Simulation summary

At the LDA level, VTiO₄ (space group No. 119) (-3% biaxial strain in the (110) plane, other dimensions held) shows a density of states within about 0.2 eV of the Fermi level of 0.483 states/eV per atom, a spin polarisation near the Fermi level of 84.41 % and a largest spin moment on one atom of 0.770 μB. At the LDA level, AlBAs2 (space group P-3m1) shows a volume of 17.0 Å³ per atom. According to PBE, Zn₂CdMnO₄ (space group No. 156) has a volume of 13.8 Å³ per atom. According to GW (G₀W₀@PBE), ZnBeS₂ (space group No. 156) (+3% biaxial strain in the (0001) plane, other dimensions held) has a calculated smallest direct gap of 4.250 eV. According to optB88-vdW, LiSrZrNbO6 (space group F-43m) (remark: doubtful) has a hole mass (harmonic mean over directions) of 1.466 m_e. At the PBE level, an atomically thin sheet of GeSb₂Te₄ (GST124) (+1% biaxial strain in its plane) (remark: doubtful) shows an electron affinity of 4.40 eV. At the SevenNet-l3i5 (machine-learned potential) level, MoCrN₂ (space group No. 164) (P-3m1 order with 62% unlike pairs) (remark: doubtful: the cells may differ in a second way, such as a distortion that only some of them made, so their differences needn't come from the stated change) shows a formation energy of -0.47 eV per atom. At the PBE level, LuAlO₃ (LuAP) (space group No. 12) (at 2 GPa) shows a volume of 11.5 Å³ per atom. At the PBE level, Ti2AgCu (space group P4mm) (remark: without LO-TO splitting) shows a highest zone-center phonon frequency of 291 cm⁻¹. At the rVV10 level, Mo₃TiSe₈ (space group No. 187) shows a calculated band gap of 0.00 eV. According to HSE06@PBE, LiHS (lithium hydrosulfide) (space group No. 40) has a calculated smallest direct gap of 4.587 eV. According to PBE+D3(BJ), MgBr₂ (magnesium bromide) (space group No. 166) has a volume of 26.5 Å³ per atom. At the PBE level, ZrNbF6 (space group Fm-3m) (+1% biaxial strain in the (111) plane, other dimensions held) shows a density of states within about 0.2 eV of the Fermi level of 1.128 states/eV per atom and a mean in-plane stress, positive in tension of 1.777 GPa. At the PBE0@PBE level, ordered AlTe₀.₅Se₀.₅ (space group No. 156) shows a calculated smallest direct gap of 2.762 eV. According to r²SCAN, an atomically thin sheet of VOBr (vanadium(III) oxybromide) has an electron affinity of 5.29 eV. At the PBE level, MnBi (manganese bismuth) (space group No. 194) (spins ferromagnetic) shows a net magnetic moment of 1.75 μB per atom. Experimentally, MnBi (P63/mmc) has a saturation moment per atom of 2.05 μB (5 K, SQUID magnetometry). At the PET-OMAD-S (machine-learned potential) level, VWTaP₃ (space group No. 8) shows a lowest optical phonon at the zone centre (negative if imaginary) of 123.5 cm⁻¹. At the PBE level, Co₄CrTi (space group No. 216) (-1.5% biaxial strain in the (001) plane) shows a calculated band gap of 0.00 eV. At the PBEsol level, Si2N2O (space group Cmc21) (+2% biaxial strain in the (100) plane) shows an energy relative to the unstrained cell of 8.177 meV/atom and a mean in-plane stress, positive in tension of 5.683 GPa. According to vdW-DF-cx, ordered W₀.₅Mo₀.₅STe (space group No. 6) has a calculated band gap of 0.00 eV. At the r²SCAN level, AlMn₆BSb (space group No. 174) shows a net magnetic moment of 2.00 μB per atom. According to r²SCAN, ZnMg₂O₃ (space group No. 164) (-2.4% uniaxial strain along [0001]) has an energy relative to the unstrained cell of 5.366 meV/atom and a uniaxial stress, positive in tension of -7.543 GPa. According to MACE-MPA-0 (machine-learned potential), LuBi2 (space group Cmce) has a volume of 29.7 Å³ per atom. According to PBE+D3(BJ), TaMoAs2I2 (space group Cm) (-2% uniaxial strain along [010]) (remark: doubtful) has a density of states within about 0.2 eV of the Fermi level of 0.398 states/eV per atom.